r²SCAN gives HfTiMo2Si4 [Pm] an a-axis lattice constant of 4.925 Å, a lattice parameter b of 3.895 Å and a length of lattice vector c of 6.211 Å.
PBE predicts that La2NP [R-3m] has an a-axis lattice constant of 3.981 Å and a length of lattice vector c of 19.92 Å.
r²SCAN gives a substitutional K impurity at the La site in LaVGe3 [P63/mmc] (site fraction 1/6) an a-axis lattice constant of 6.266 Å, a length of lattice vector c of 5.683 Å, an average bond length at the dopant site (12 nearest neighbors) of 3.165 Å and a relative change in volume per atom of 0.227 %.
PBEsol gives Ti2AlN [Cmcm] (under -0.5% of biaxial strain in the (10-10) plane (on the ordered crystal's own axes)) an a-axis lattice constant of 2.950 Å, a lattice parameter b of 5.149 Å and a length of lattice vector c of 13.46 Å.
PBE gives TiTaS2 [Imm2] an a-axis lattice constant of 3.274 Å, a lattice parameter b of 6.533 Å, a length of lattice vector c of 5.682 Å, a ρ_calc of 8.005 g/cm3, a mean nearest-neighbour (NN) spacing of 2.496 Å and a closest atom–atom distance of 2.495 Å.
PBE gives C substituting for B (site 2 of 2) in MgAl3B8 [P6/mmm] (12.5% C) an a-axis lattice constant of 2.988 Å, a length of lattice vector c of 14.09 Å, an average bond length at the dopant site (3 nearest neighbors) of 1.747 Å and a relative change in volume per atom of 3.210 %.
r²SCAN gives In4Ga2P3As3 [Cm] an a-axis lattice constant of 18.05 Å, a lattice parameter b of 4.135 Å and a length of lattice vector c of 8.297 Å.
Experimentally, Li3OCl (Pm-3m) has a = 3.91 Å (antiperovskite). r²SCAN gives Li3OCl [Pm-3m] an a-axis lattice constant of 3.838 Å.
PBEsol gives a substitutional Sn impurity at the In site in In2AlGaAs3Sb [Pmm2] (site fraction 1/8) an a-axis lattice constant of 4.256 Å, a lattice parameter b of 8.462 Å, a length of lattice vector c of 6.016 Å, an average bond length at the dopant site (4 nearest neighbors) of 2.704 Å and a relative change in volume per atom of 1.003 %.
PBEsol predicts that Pd substituting for Cu in CoCu [P63/mmc] (1 in 18) has an a-axis lattice constant of 2.465 Å, a length of lattice vector c of 8.343 Å, an average bond length at the dopant site (12 nearest neighbors) of 2.526 Å and a relative change in volume per atom of 1.121 %.
PBE predicts that BaSrTi2O6 [P4mm] has an a-axis lattice constant of 3.961 Å and a length of lattice vector c of 8.190 Å.
PBEsol gives Cd2SSe [P-4m2] (under +3% of biaxial strain in the (001) plane) an a-axis lattice constant of 4.341 Å and a length of lattice vector c of 5.688 Å.
PBE gives a substitutional S impurity at the N site (site 5 of 6) in InGaAl4N6 [Cm] (doped with 5.56% sulfur) an a-axis lattice constant of 12.01 Å, a lattice parameter b of 3.230 Å, a length of lattice vector c of 7.764 Å, an average bond length at the dopant site (4 nearest neighbors) of 2.326 Å and a relative change in volume per atom of 4.050 %.
PBE gives ordered Cd0.5Zn0.5Te [R3m] an a-axis lattice constant of 4.519 Å and a length of lattice vector c of 22.26 Å.
PBEsol predicts that a substitutional Sb impurity (site 1 of 2) in 4H-Ge (site fraction 1/32) has an a-axis lattice constant of 4.056 Å, a length of lattice vector c of 13.19 Å, an average bond length at the dopant site (4 nearest neighbors) of 2.639 Å and a relative change in volume per atom of 2.087 %.
PBEsol predicts that a substitutional Ge impurity at the P site in Ag5PS4Cl2 [Amm2] (site fraction 1/4) has an a-axis lattice constant of 7.369 Å, a lattice parameter b of 11.08 Å, a length of lattice vector c of 6.075 Å, an average bond length at the dopant site (4 nearest neighbors) of 2.232 Å and a relative change in volume per atom of 0.675 %.
PBE predicts that Cd substituting for In in In2GaAlO6 [P-6m2] (1 in 6) has an a-axis lattice constant of 3.340 Å, a length of lattice vector c of 12.13 Å, an average bond length at the dopant site (6 nearest neighbors) of 2.302 Å and a relative change in volume per atom of 0.763 %.
PBEsol gives GaVC2 [P3m1] an a-axis lattice constant of 3.371 Å and a length of lattice vector c of 9.367 Å.
PBEsol gives a substitutional Ge impurity at the Si site (site 3 of 3) in PbSiC2 [P3m1] (site fraction 1/12) an a-axis lattice constant of 3.395 Å, a length of lattice vector c of 16.91 Å, an average bond length at the dopant site (4 nearest neighbors) of 2.069 Å and a relative change in volume per atom of 0.548 %.
PBE+D3(BJ) predicts that ZnSiN2 [R3m] has an a-axis lattice constant of 3.060 Å, a length of lattice vector c of 15.56 Å, a ρ_calc of 4.797 g/cm3, a mean nearest-neighbour (NN) spacing of 1.780 Å and an average nearest-neighbor distance around Zn (CN = 4) of 1.979 Å.
PBE gives Al substituting for Si in WGeSi [I4mm] (1 in 9) an a-axis lattice constant of 3.290 Å, a length of lattice vector c of 8.110 Å, an average bond length at the dopant site (10 nearest neighbors) of 2.707 Å and a relative change in volume per atom of 0.462 %.
r²SCAN gives Hf2ZrAl [Pmm2] an a-axis lattice constant of 3.151 Å, a lattice parameter b of 4.966 Å, a length of lattice vector c of 5.335 Å, a ρ_calc of 9.453 g/cm3, a mean nearest-neighbour (NN) spacing of 3.030 Å and an average nearest-neighbor distance around Al (CN = 12) of 3.084 Å.
PBEsol gives Ga3Al3P2As4 [P3m1] an a-axis lattice constant of 3.959 Å and a length of lattice vector c of 19.39 Å.
In experiments on YRu2Si2 (I4/mmm), a = 4.158, c = 9.546 Å (ThCr2Si2-type body-centered tetragonal, quoted experimental structure). r²SCAN gives YRu2Si2 [I4/mmm] an a-axis lattice constant of 4.168 Å and a length of lattice vector c of 9.534 Å.